Computed values

r2SCAN run on cubic barium silicide, +1% (111) biaxial strain (remark: without LO-TO splitting) finished: highest-frequency Γ mode without LO–TO splitting = 345 1/cm; vs experiment: BaSi2 (orthorhombic, Pnma): highest zone-centre phonon = 486 cm⁻¹ (film, Raman microscopy)
HSE06 run on Pt2Ta (space group #63), strained +3% in shear between [001] and [100] finished: min. optical phonon freq. at Γ (imag. as negative) = 49.08 1/cm
HSE06 run on ordered Zn0.75Cd0.25O2 (space group #148) finished: E_f = -0.69 eV/atom
PBEsol run on CsNa2SbSe4 (space group I-42m) finished: E_f = -0.75 eV/atom